Calculated properties

At the HSE06@PBE level, GeBi3InTe7 (space group P3m1) shows a calculated bandgap of 0.5 eV. At the PET-MAD-S 1.6 (machine-learned potential) level, BaSrSn6 (space group Fm-3m) (remark: without LO-TO splitting) shows a highest-frequency Γ mode without LO–TO splitting of 143 cm^-1. At the MS2 level, hcp Pd (space group P63/mmc) shows a volume of 15 Å^3/atom. Experimentally, Pd (Fm-3m) has a volume of 14.75 Å³/atom (diffraction). According to PBE+SOC, rock-salt InP (space group Fm-3m) has an electronic DOS in a window of about ±0.4 eV centered on the Fermi energy of 0.452 states/eV per atom. According to TPSS, HfVTi2O8 (space group Cmmm) (on the lattice of HfNbTi2O8) has a magnetization M of 0.1 Bohr magnetons per atom. At the DFT-PBEsol level, Ge3Si2C (space group Imm2) (under 5 GPa) shows a volume of 17 Å^3/atom. According to PW91, ScAlO3 (space group Pm-3m) has a formation enthalpy of -3.0 eV/atom. According to HSEsol, gamma-Si3N4 (space group Fd-3m) has a calculated smallest direct gap of 4.683 eV. In experiments on it, the band gap is 4.85 eV (powder, soft X-ray emission and absorption). At the DFT (r2SCAN) level, Mn3Ir (space group P63/mmc) (+2.4% biaxial strain in the (10-10) plane) shows an electronic DOS in a window of about ±0.2 eV centered on the Fermi energy of 1.130 states/eV per atom. At the DFT (r2SCAN) level, Zn2SnGeO6 (space group C2/m) (uniaxial strain ε = -1% along [001]) shows a volume of 11 Å^3/atom. At the DFT (r2SCAN) level, a sheet of ZrSe2 (uniaxial strain of +1.5% in the sheet plane, transverse to the shortest primitive vector) shows a calculated bandgap of 0.7 eV. According to DFT-PBEsol, NaCl-type BaTe has a mean electronic dielectric constant ε∞ of 6.349, a n∞ (orientational average) of 2.520 and a birefringence (ne − no) of 0.000. When BaTe (Fm-3m) is measured, the electronic permittivity is 5.66 (rock-salt) and the refractive index is 2.44 (at 589 nm). According to DFT-PBE, D022 NbAl3 (under 1.5 GPa) has a length of lattice vector a of 3.838 Å, a unit-cell parameter c of 8.598 Å, a theoretical density of 4.559 g/cc, an avg. NN distance rNN of 2.714 Å, a shortest Al–neighbor distance in the first coordination shell of 2.714 Å and a longest Al–X distance (X = first-shell neighbor) of 2.881 Å. Experiment gives NbAl3 (DO22, I4/mmm) at ambient pressure a density of 4.5 g/cm³ (approximate). Experiment gives NbAl3 (I4/mmm) at ambient pressure a = 3.845, c = 8.601 Å (diffraction). At the DFT-PBE level, AgCu2Sn (space group Pm) (uniaxial strain ε = +2.4% along [001]) (remark: doubtful) shows a strain energy Es of 1.005 meV/atom. At the PET-OMat-S+D3(BJ) (machine-learned potential) level, K2Na3Ag3Se4 (space group Cm) (-2% biaxial strain in the (001) plane) shows a volume of 26 Å^3/atom. According to rigid-ion Morse (force field), ZnNi3O4 (space group R-3m) (biaxially strained by +1% in the (0001) plane) has a volume of 9 Å^3/atom. According to DFT-PBE, Pt5InAl (space group P4/mmm) has a volume of 17 Å^3/atom. At the hybrid DFT (HSE06) level, HfSnCl8 (space group P2) shows a calculated bandgap of 3.7 eV. At the HSE06@PBE level, In2GaAl3N6 (space group Cm) (uniaxial strain ε = +2.4% along [100]) shows a calculated smallest direct gap of 2.554 eV. At the HSE06@PBE level, BaHg2Si2Se7 (space group Pc) (biaxially strained by +3% in the (001) plane) shows a calculated smallest direct gap of 1.887 eV. At the SevenNet-0 (machine-learned potential) level, Au2PbPAs (space group Amm2) shows a lowest optical phonon frequency at Γ (imaginary shown as negative) of -39.50 cm^-1. According to DFT-PBE, Cu3Ni5 (space group I4/mmm) has an electronic DOS in a window of about ±0.2 eV centered on the Fermi energy of 1.229 states/eV per atom, a spin polarization around the Fermi energy of -53.97 % and a maximum local spin moment of 0.430 Bohr magnetons. According to DFT-PBE, TiTa2Nb2N5 (space group C2/m) (+1% biaxial strain in the (010) plane) has a calculated bandgap of 0.0 eV. At the DFT-PBE level, TiCo2Al2 (space group I4/mmm) (biaxially strained by +1% in the (001) plane) shows a length of lattice vector a of 2.818 Å, a unit-cell parameter c of 16.96 Å, a theoretical density of 5.418 g/cc, an avg. NN distance rNN of 2.536 Å, a shortest Co–neighbor distance in the first coordination shell of 2.431 Å and a longest Co–X distance (X = first-shell neighbor) of 2.903 Å. At the PBE+D3(BJ) level, Sb2Te3 (space group R-3m) (uniaxial strain ε = -0.75% along [11-20]) shows a strain energy Es of 0.288 meV/atom and a σ_uniaxial (tensile > 0) of -0.381 GPa. At the HSEsol level, Ge5SiN8 (space group Pm) ((100)-plane biaxial strain: +2%, cell clamped out of plane) shows a calculated bandgap of 3.5 eV. According to DFT-PBEsol, InGaAl2AsSb3 (space group Pm) (uniaxial strain ε = +2% along [010]) has a volume of 29 Å^3/atom. According to DFT (r2SCAN), RhCu (space group Cmmm) (under 12 GPa) has a length of lattice vector a of 2.657 Å, a b-axis lattice constant of 4.381 Å, a unit-cell parameter c of 4.257 Å, a theoretical density of 11.15 g/cc, an avg. NN distance rNN of 2.509 Å and a shortest Cu–neighbor distance in the first coordination shell of 2.509 Å. At the DFT-PBE level, ScFeGe (space group P-62m) (ferromagnetic) shows a formation enthalpy of -0.6 eV/atom. According to DFT-PBE, ScLuAl2O6 (space group Pmma) (under 2 GPa) has a mh* (harmonic average over directions) of 1.166 mₑ. At the SevenNet-0 (machine-learned potential) level, FeNiB2 (space group Pmn2_1) (biaxially strained by +2% in the (001) plane) shows a volume of 8 Å^3/atom. At the MACE-MPA-0 (machine-learned potential) level, ZnO (space group P4_2/mmc) shows a formation enthalpy of -1.3 eV/atom. In experiments on ZnO (zincite, P63mc), the formation enthalpy is -348.28 kJ/mol, or -1.8048 eV/atom (298 K).